## CsO3Cl in R3m
PBEsol results
volume: 19 Å³ per atom
experimental value: volume 19.67 Å³/atom (298 K, diffraction)

## PtNb in P4/mmm
MACE-MPA-0 (machine-learned potential) results
lowest optical-branch frequency at the BZ center (negative for an imaginary mode): 124.6 1/cm

## ScO2 in P-1, +2% uniaxial strain along [001]
MACE-MPA-0 (machine-learned potential) results
strain-induced change in total energy: 1.171 meV per atom
σ (uniaxial, tension positive): 1.670 GPa

## CaBa3N2O in P4/mmm
HSE06 results
density of states within about 0.2 eV of the Fermi energy: 0.211 states/eV per atom

## GaPOTeSe2 in P1
SevenNet-l3i5 (machine-learned potential) results
enthalpy of formation: -0.6 eV per atom

## AlRu2Si in Fm-3m, +1% [110] uniaxial strain
r2SCAN results
volume: 13 Å³ per atom

## PtHgCl6 in C2/m
HSE06+D3 results
remark: without LO-TO splitting
highest Γ-point phonon frequency: 347 1/cm

## Rb4CsH5 in R-3m
PBEsol results
remark: doubtful
effective mass of electrons: 0.50 m₀

## Zn2Ag4Si2Se3S5 in P1, +1.5% [100] uniaxial strain
r2SCAN results
d_max from Ag to its first coordination shell: 2.760 angstrom
mean transverse strain ε_trans: -0.502 %

## Ga2PSb in P3m1, -1% [1-100] uniaxial strain
HISS results
remark: doubtful
theoretical Eg (direct): 0.208 eV

## K2PbO3 in Cmc21
PBEsol results
lowest optical-branch frequency at the BZ center (negative for an imaginary mode): 71.99 1/cm
direction-averaged lattice contribution to the thermal conductivity at 300 K: 1.623 W/m-K
average lattice thermal conductivity of the isotopically pure crystal at 300 K: 1.626 W/m-K

## TaLaSr2O6 in C2/m
HSE06 results
density: 6.489 g/cm3
average nearest-neighbour interatomic distance: 2.137 angstrom
length of lattice vector a: 10.19 angstrom
lattice parameter b: 5.976 angstrom
c-axis length: 5.995 angstrom
∠(a, c) of the conventional cell: 124.1 degrees

## PdNiMo2Ti8 in I4/mmm
HSE06 results
density of states within about 0.4 eV of the Fermi energy: 1.000 states/eV per atom

## tetragonal perovskite NbSrO3 in I4/mcm
PBEsol results
theoretical band-gap energy: 0.0 eV

## half-Heusler RuZrTe, +2.4% [111] uniaxial strain
HSE06 results
volume: 21 Å³ per atom

## Cd2PbSeTe2 in Cm, +1.5% uniaxial deformation along [010], cell otherwise fixed
PBEsol results
lowest optical-branch frequency at the BZ center (negative for an imaginary mode): 23.25 1/cm
average ε∞: 8.638
orientationally averaged refractive index in the long-wavelength limit: 2.939